* EuFCl in P4/nmm: DFT (PBEsol) lattice parameter a 4.020 Å, lattice constant c 6.909 Å, theoretical density 6.139 g/cc, mean NN distance 2.651 Å; vs observed: a = 4.118 Å (PbFCl type)
* trigonal Zr2PtS6 in P-3m1, No. 164, +3% [1-100] uniaxial strain: HSE06+D3 lattice parameter a 3.684 Å, lattice constant c 17.09 Å, theoretical density 4.796 g/cc, mean NN distance 2.494 Å, shortest Pt nearest-neighbour distance 2.392 Å, maximum first-shell Pt–neighbour separation r_max 2.416 Å
* Li3Sb in Immm: DFT (PBEsol) lattice parameter a 4.592 Å, cell length b 4.593 Å, lattice constant c 6.485 Å, theoretical density 3.462 g/cc, mean NN distance 2.811 Å, avg. distance from Sb to its 8 NNs 2.811 Å; vs observed: Li3Sb (phase not stated): density = 3.2 g/cm³ (290 K)
* monoclinic Bi2Se3 in P21/m, No. 11, -3% equibiaxial strain in (100): DFT (r2SCAN) lattice parameter a 7.634 Å, cell length b 4.037 Å, lattice constant c 10.07 Å, theoretical density 7.009 g/cc, mean NN distance 2.833 Å, shortest Bi nearest-neighbour distance 2.829 Å; vs observed: unstrained Bi2Se3 (tetradymite, R-3m): density = 7.51 g/cm³
* monoclinic ZrTaSi2O7 in C2, No. 5: DFT (r2SCAN) (remark: doubtful: the cells may be in different spin or electronic states, so their differences needn't come from the stated change) lattice parameter a 6.671 Å, cell length b 7.885 Å, lattice constant c 5.017 Å, conventional unit cell angle β 98.51 degrees, ⟨d⟩ from the Ta site to its 6 NNs 2.132 Å
* orthorhombic In2S3 in Imm2, No. 44, +1% [100] uniaxial strain: DFT (r2SCAN) lattice parameter a 4.006 Å, cell length b 12.09 Å, lattice constant c 5.540 Å, theoretical density 4.033 g/cc, mean NN distance 2.442 Å, shortest S nearest-neighbour distance 2.395 Å; vs observed: unstrained In2S3 (I41/amd): density = 4.63 g/cm³
* rhombohedral ScAgTe2 in R3m, No. 160: hybrid DFT (HSE06) lattice parameter a 4.253 Å, lattice constant c 22.46 Å, theoretical density 5.776 g/cc, mean NN distance 2.806 Å
* tetragonal B2CO in I-42d, No. 122, P = 10 GPa: DFT (r2SCAN) lattice parameter a 3.667 Å, lattice constant c 7.394 Å, theoretical density 3.315 g/cc, mean NN distance 1.573 Å, shortest O nearest-neighbour distance 1.634 Å, maximum first-shell O–neighbour separation r_max 1.634 Å
* BN in F-43m: DFT (r2SCAN) lattice parameter a 3.610 Å, theoretical density 3.505 g/cc, mean NN distance 1.563 Å, shortest B nearest-neighbour distance 1.563 Å, maximum first-shell B–neighbour separation r_max 1.563 Å; vs observed: a = 3.616 Å (zincblende, X-ray powder diffraction), density = 3.45 g/cm³ (zincblende, experimental, not X-ray)
* tetragonal Ti4RhPd in P4/mmm, No. 123, -1% equibiaxial strain in (001): DFT (r2SCAN) lattice parameter a 3.033 Å, lattice constant c 10.10 Å, theoretical density 7.165 g/cc, mean NN distance 2.703 Å, shortest Pd nearest-neighbour distance 2.731 Å, maximum first-shell Pd–neighbour separation r_max 3.449 Å
* monoclinic GaAl5P5As in Cm, No. 8, -1% equibiaxial strain in (001): DFT (r2SCAN) lattice parameter a 16.79 Å, cell length b 3.858 Å, lattice constant c 7.836 Å, theoretical density 2.920 g/cc, mean NN distance 2.365 Å, shortest As nearest-neighbour distance 2.409 Å
* monoclinic ordered Hf0.5Ti0.5Se2 in P2/m, No. 10, -2% equibiaxial strain in (100): r2SCAN+D3(BJ) lattice parameter a 6.174 Å, cell length b 3.580 Å, lattice constant c 6.200 Å, theoretical density 6.570 g/cc, mean NN distance 2.570 Å, shortest Ti nearest-neighbour distance 2.557 Å
* monoclinic ordered SrCaMgAs0.5P1.5 in Cm, No. 8: hybrid DFT (HSE06) lattice parameter a 16.77 Å, cell length b 4.300 Å, lattice constant c 7.008 Å, theoretical density 3.102 g/cc, mean NN distance 2.763 Å, conventional unit cell angle β 90.13 degrees
* orthorhombic MgHg2Se2Te in Imm2, No. 44: DFT (PBEsol) lattice parameter a 4.409 Å, cell length b 13.16 Å, lattice constant c 6.189 Å, theoretical density 6.574 g/cc, mean NN distance 2.636 Å
* tetragonal Li2RaSnSe4 in I-42m, No. 121: DFT (r2SCAN) lattice parameter a 7.193 Å, lattice constant c 8.778 Å, theoretical density 4.933 g/cc, mean NN distance 2.678 Å, avg. distance from Li to its 4 NNs 2.684 Å
* rhombohedral TaV2MoO6 in R3, No. 146, P = 7.5 GPa: DFT (r2SCAN) (remark: doubtful) lattice parameter a 5.013 Å, lattice constant c 14.62 Å, theoretical density 7.430 g/cc, mean NN distance 2.005 Å, shortest O nearest-neighbour distance 1.951 Å, maximum first-shell O–neighbour separation r_max 2.136 Å